DFT results

When W2MgO6 (space group P-31m) is calculated with r²SCAN, the reflectance at 589 nm is 8.925 %, the refractive index at 589 nm is 1.618, the extinction coefficient at 589 nm is 0.503, the refractive index at 193 nm is 1.641 and the extinction coefficient at 193 nm is 0.608.
Experimentally, MgO (Fm-3m) has a band gap of 7.8 eV (direct). When B1 MgO is calculated with HSE, the computed band gap is 6.6 eV.
When CsCl-type PuSe is calculated with SevenNet-l3i5 (machine-learned potential) (remark: without LO-TO splitting), the highest zone-center phonon is 102 cm-1.
When Mn3Al5 (space group Cmmm) is calculated with AM05, the computed band gap is 0.0 eV.
We ran DD-r²SCANH on C8H6S2 (space group P21/c) (+0.75% uniaxial strain along [001]) and found that its computed smallest direct gap is 4.848 eV.
We ran r²SCAN on Ta3SnO8 (space group P2) and found that its mean distance from the Ta site to its 6 nearest neighbours is 2.037 Å.
When GaRh2YSi (space group P4/nmm) is calculated with r²SCAN (remark: without LO-TO splitting), the highest zone-center phonon is 428 cm-1.
When ordered Be2MgSe0.5Te2.5 (space group Cm) (at 1 GPa) is calculated with r²SCAN (remark: doubtful), the hole mass (harmonic mean over directions) is 0.396 m_e.
We ran HSE on MnVSe3 (space group P21/m) (+0.75% biaxial strain in the (001) plane) and found that its magnetic moment is 0.0 μB/atom.
In the lab, unstrained GaCoFeMn (F-43m) shows a saturation moment per atom of 0.8 μB (5 K, SQUID magnetometry). When quaternary Heusler GaCoFeMn (space group F-43m) (+1.5% biaxial strain in the (001) plane) is calculated with GGA-PBEsol, the magnetic moment is 0.8 μB/atom.
We ran GGA-PBEsol on KNp2Te6 (space group Immm) and found that its density is 7.288 g/cm³, its mean distance to the nearest neighbour is 3.062 Å, its lattice constant a is 4.218 Å, its lattice constant b is 5.974 Å, its lattice constant c is 23.12 Å and its mean distance from the Te site to its 4 nearest neighbours is 3.063 Å.
When Ti8Co3Ag (space group P4/mmm) is calculated with PET-OMat-S (machine-learned potential), the elastic constant C44 is 65.61 GPa, the Poisson's ratio (Hill average) is 0.302, the longitudinal speed of sound in a polycrystal is 5.839 km/s, the transverse speed of sound in a polycrystal is 3.108 km/s and the elastic Debye temperature is 418.6 K.
When ZnCa2O2I2 (space group C2/m) is calculated with HSE, the computed band gap is 4.1 eV.
When B2S2O9 (space group C2) (+1.5% biaxial strain in the (001) plane, other dimensions held) is calculated with DFT-LDA, the electron effective mass is 1.03 m_e.
When C28H14I2N4 (space group P-1) is calculated with rVV10, the bulk modulus is 15 GPa.
We ran GGA-PBEsol on TaHfScO6 (space group P-31c) and found that its elastic Debye temperature is 493.9 K.
When AgScS2 (space group P3m1) is calculated with MS-PBEl, the computed band gap is 1.9 eV.
When Cd3Be2Se4Te (space group Imm2) is calculated with mBEEF, the computed band gap is 1.2 eV.
When InRbAsH (space group P63mc) is calculated with GGA-PBEsol, the lowest optical phonon at the zone centre (negative if imaginary) is 40.56 cm⁻¹.
We ran HSE12s on Al2PtRh (space group P4/mmm) and found that its computed band gap is 0.0 eV.
We ran r²SCAN on InCdBr3 (space group Pnma) and found that its formation energy is -1.0 eV/atom.
We ran DFT-LDA on FeB-type MnB (spins 90° spiral) and found that its largest spin moment on one atom is 1.130 μB.
We ran SevenNet-0 (machine-learned potential) on Ge3SeSTe (space group C2/c) (remark: without LO-TO splitting) and found that its highest zone-center phonon is 168 cm-1.
We ran r²SCAN on Y4Eu4Ba (space group I4/mmm) and found that its bulk modulus is 22 GPa.